Calculated properties

RS-DDH predicts that ordered AlAs$_{0.25}$Sb$_{0.75}$ in P-4m2, no. 115 (+2% axial strain along [100] at fixed cross-section) has a calculated bandgap of 1.28 eV.
PBE0 predicts that ordered Al$_2$Sb$_{0.5}$As$_{0.5}$Bi in I-4, no. 82 has a calculated bandgap of 1.75 eV.
HISS predicts that Ga$_2$NP in R3m, no. 160 ((0001) in-plane biaxial strain of +3%) has a calculated bandgap of 0.25 eV.
DSH gives N$_4$WY$_2$ in Fddd, no. 70 a calculated bandgap of 2.62 eV.
HSE06 hybrid DFT gives AsGa$_3$InNP$_2$ in Pmm2, no. 25 ((001) in-plane biaxial strain of +1.5%) a calculated bandgap of 0.72 eV.
r2SCAN meta-GGA gives SrMgAgAl2 in Imm2 (on the lattice of SrMgInAl2) a calculated bandgap of 0.00 eV.
Experiment gives unstrained Ba3Lu4O9 (R3) a band gap of 5.64 eV (powder, diffuse reflectance). HISS+SOC predicts that Ba3Lu4O9 in R3 (+0.75% shear strain between [1-100] and [0001]) has a calculated bandgap of 5.69 eV.
rev-vdW-DF2 predicts that S$_2$Sb$_2$Te in R3m, no. 160 has a calculated bandgap of 0.58 eV.
DFT (PBEsol) gives half-Heusler FeSbV a calculated bandgap of 0.32 eV.
HSE06 hybrid DFT predicts that Al$_2$CuPt$_3$Y$_2$ in P3m1, no. 156 has a calculated bandgap of 0.00 eV.
r2SCAN meta-GGA gives AlB$_2$N$_2$P in I-4m2, no. 119 (+3% axial strain along [110] at fixed cross-section) a calculated bandgap of 1.44 eV.
HISS gives AlMg$_2$Si in Amm2, no. 38 (in the Mg$_2$GaSi lattice) a calculated bandgap of 0.00 eV.
r2SCAN meta-GGA predicts that CdPb$_3$Se$_4$ in C2/m, no. 12 has a calculated bandgap of 1.06 eV.
As measured, Ga0.8Al0.2N (alloy, wurtzite, P63mc) has a band gap of 3.88 eV (film, 295 K, optical transmission). HSE06 hybrid DFT gives ordered Ga$_{0.8}$Al$_{0.2}$N in R3m, no. 160 a calculated bandgap of 3.33 eV.
GW (G0W0@r2SCAN) predicts that La2OTe2 in Ibam has a calculated bandgap of 0.95 eV.
HSE06 hybrid DFT predicts that CSiSn in P-3m1, no. 164 has a calculated bandgap of 0.00 eV.
HISS predicts that titanium orthosilicate (TiSiO$_4$) in I4$_1$/a, no. 88 has a calculated bandgap of 4.95 eV.
HSE06 hybrid DFT predicts that IrNaS$_2$ in R-3m, no. 166 has a calculated bandgap of 2.15 eV.
HSE06 hybrid DFT gives Al$_2$Ga$_3$InN$_6$ in Cm, no. 8 a calculated bandgap of 2.82 eV.
HSE06 hybrid DFT gives BNb$_2$Ru$_6$ in Fm-3m, no. 225 a calculated bandgap of 0.00 eV.
DD-RSH-CAM gives Al$_5$As$_6$In in C222, no. 21 a calculated bandgap of 2.19 eV.
HSE06 hybrid DFT predicts that MoPdTiZr in F-43m, no. 216 (in the ZrTiMoCu lattice) has a calculated bandgap of 0.00 eV.
TASK predicts that BiIn$_2$S$_6$Sb in Pmn2$_1$, no. 31 ((100) in-plane biaxial strain of +1.5%) has a calculated bandgap of 2.52 eV.
HISS predicts that ordered TaAs$_{0.25}$P$_{1.75}$ in P1, no. 1 has a calculated bandgap of 0.00 eV.